Simulation summary

Compound; Space group; Case; Method; Remark; Result; observed
AgAuSn; F-43m; (110) surface, 13.6 Å film; mBEEF; doubtful: it includes the strain energy of another functional's geometry; surface energy 0.7 J/m²; -
CdCoC2O6; R-3, rhombohedral; oxygen-site chlorine, 1 in every 24 substituted; HISS; -; "calculated HOMO-LUMO energy gap ΔEHL 2.693 eV; total magnetization of the cell 11 Bohr magnetons; largest local magnetic moment (spin contribution) 2.758 Bohr magnetons"; -
SiCO4; P1, triclinic; -; mTASK; doubtful; harmonic average of the effective mass of holes over crystal directions 4.095 m0; -
Ca6CoNiMn2O12; R32, rhombohedral; -; r²SCAN; not the ground state; E_form -2.6 eV/atom; -
WRu2Zn; P4/mmm, tetragonal; (110) facet, 4.3 Å thick film; vdW-DF3-opt1; -; calculated band-gap energy 0.0 eV; -
Pb4SnSeTe4; R-3m, rhombohedral; (11-20) facet, 4.5 Å thick film; SOGGA; -; electron affinity χ 3.5 eV; -
Sc3BiSe6; P21/m; -; SCAN; doubtful: it includes the strain energy of another functional's geometry; E_form -1.5 eV/atom; -
Mg2LaZn2; I4/mmm, tetragonal; (100) facet, 4.3 Å thick film; r²SCAN; -; "average nearest-neighbor distance 2.718 Å; slab thickness between the outermost nuclei 2.220 Å; minimum interatomic distance 2.499 Å"; -
MgYPdAg; F-43m, cubic; (110) facet, 12.0 Å thick film; r2SCAN+D3(BJ); -; surface energy 1.3 J/m²; -
Na4Ag2SbBi; Amm2, orthorhombic; -; RS-DDH; -; "calculated widest band gap in the vicinity of the Fermi level 0.923 eV; calculated HOMO-LUMO energy gap ΔEHL 0.923 eV"; -
C15 CaRh2; -; neutral nitrogen interstitial, cell size N_atoms = 24; r²SCAN; -; maximum change in position of a host atom 0.357 Å; -
ScTiIr; -; film, in (001) orientation,, ≈8-Å-thick layer with the outermost Sc substituted by La, indices in the ordered crystal's lattice basis; r²SCAN; doubtful; work function Φ 2.5 eV; -
ordered CdGe0.5Si0.5P2; I-4, tetragonal; -; r²SCAN; -; "C33 105.0 GPa; C44 55.67 GPa; Poisson's ratio νH in the Hill approximation 0.278; longitudinal wave speed cL in a polycrystal 5.590 km s⁻¹; isotropic aggregate VS 3.100 km s⁻¹; Debye temperature (elastic) 367.9 K"; -
Mg5AgZn2; I4/mcm, tetragonal; zinc-site cadmium, Cd doping level: 12.5%; GGA-PBEsol; -; density of states within about 0.4 eV of the Fermi energy 0.330 states/eV per atom; -
wurtzite cadmium telluride; P63mc, hexagonal; (10-10) facet, 4.0 Å thick film; r²SCAN; -; calculated direct gap Eg,dir 2.145 eV; CdTe (P63mc): band gap = 1.47 eV (film, UV-Vis absorption)
K2PbSeTe; P21/m; (010) surface, 9.0 Å film; PBEsol+D3; -; ionisation energy 3.8 eV; -